2H-CrS₂; rVV10; computed largest gap near E_F 0.427 eV; computed occupied-unoccupied gap 0.427 eV
Hf₂N₃V (space group P3̄m1); optB88-vdW (remark: doubtful); DOS within ~0.2 eV of E_F 0.491 states/eV per atom
As₂BiY₃(101̄0) surface (space group P3̄m1), 7.2 Å film; SevenNet-0 (machine-learned potential); E_surf 1.32 J/m2
SrGeF6 (space group R-3m), (11-20) surface, 10.7 Å film; DFT (LDA); IP 9.64 eV
NbNiSn(110) surface (space group F4̄3m), 10.5 Å film; DFT-PBEsol; E_surf 1.57 J/m2
Al₂Pd₅ (space group P1̄), neutral Pd-on-Al antisite, 28-atom cell; vdW-DF3-opt1; DOS within ~0.4 eV of E_F 0.470 states/eV per atom
WMoS2Se2 (space group P-6m2), neutral Mo-on-W antisite (next to 6 S), 36-atom cell; HSE06+D3; computed largest gap near E_F 0.589 eV; computed occupied-unoccupied gap 0.589 eV; vs observed: WMoS2Se2 (alloy, P63/mmc): optical gap = 1.74 eV (nanostructure, UV-Vis absorbance)
LaAuS2 (space group Pc), neutral S vacancy (next to 2 Au), 32-atom cell; DFT-r2SCAN; maximum host-atom displacement 0.641 angstrom
Bi₃La(100) surface (space group I4/mmm), 11.8 Å film; DFT-PBEsol; DOS within ~0.2 eV of E_F 0.571 states/eV per atom
InSe₄Y₅(110) surface (space group I4/m), 12.9 Å film; BLYP; WF 2.41 eV
Cu₂MgS₂Se₂Si (space group C2), N dopant on a S site, 1 in 8; r²SCAN+D3(BJ); substitutional energy 1.55 eV
AgNi₅Te₈ (space group I4̄m2), neutral missing Te atom (next to 1 Ag and 3 Ni), 28-atom cell, from the pure elements; TM (remark: doubtful: it includes the strain energy of another functional's geometry); formation enthalpy 1.05 eV